{"compound": "HfNbC2", "space_group": "P4/mmm", "method": "PBE", "V/N [Å³ per atom]": 11.9}
{"compound": "Si2 Sn1", "space_group": "P-3m1", "method": "PET-OMAD-S (machine-learned potential)", "V/N [Å³ per atom]": 24.1}
{"compound": "stannite Cu2FeSnS4", "method": "PBE", "V/N [Å³ per atom]": 20.2, "measured": "volume 19.91 Å³/atom (diffraction)"}
{"compound": "vacancy-ordered double perovskite Cs2WCl6", "method": "r2SCAN", "V/N [Å³ per atom]": 30.4, "measured": "volume 29.87 Å³/atom (293 K, diffraction)"}
{"compound": "Ga1 S1 Se1 Tl1", "space_group": "P-6m2", "method": "rVV10", "V/N [Å³ per atom]": 27.2}
{"compound": "AgCd2InSe4", "space_group": "Cm", "method": "MACE-MPA-0 (machine-learned potential)", "V/N [Å³ per atom]": 29.8}
{"compound": "ordered InCl0.75Br0.25", "space_group": "P4/mmm", "system": "under 3 GPa pressure", "method": "PET-MAD-S 1.6 (machine-learned potential)", "V/N [Å³ per atom]": 26.2}
{"compound": "Cs1 Pt2 S3", "space_group": "R-3m", "method": "PET-OMat-S+D3(BJ) (machine-learned potential)", "V/N [Å³ per atom]": 25.1}
{"compound": "ordered Sc0.6Ga0.2Al0.2N", "space_group": "R3m", "method": "PBE", "V/N [Å³ per atom]": 10.5}
{"compound": "Cl2 Cs1 I1 Ti1", "space_group": "P4/mmm", "system": "under uniaxial strain of -2.25% in the [100] direction", "method": "PBEsol", "V/N [Å³ per atom]": 29.1}
{"compound": "rock-salt BaTe", "space_group": "Fm-3m", "method": "PBE", "V/N [Å³ per atom]": 44.3, "measured": "volume 42.62 Å³/atom (diffraction)"}
{"compound": "La1 O6 Ti1 Y2", "space_group": "P3m1", "method": "MACE-MPA-0 (machine-learned potential)", "V/N [Å³ per atom]": 13.6}
{"compound": "Co1 Cr1 O4", "space_group": "Cmcm", "method": "PBE", "remark": "doubtful", "V/N [Å³ per atom]": 11.8, "measured": "volume 11.92 Å³/atom (diffraction)"}
{"compound": "In2 O6 Sn1 Zn1", "space_group": "P-6m2", "method": "r2SCAN", "V/N [Å³ per atom]": 12.8}
{"compound": "Ru2RhPt", "space_group": "P2/m", "system": "at 5 GPa", "method": "PBE", "V/N [Å³ per atom]": 14.1}
{"compound": "Ge2In2O5", "space_group": "P-3m1", "method": "LDA", "V/N [Å³ per atom]": 12.9}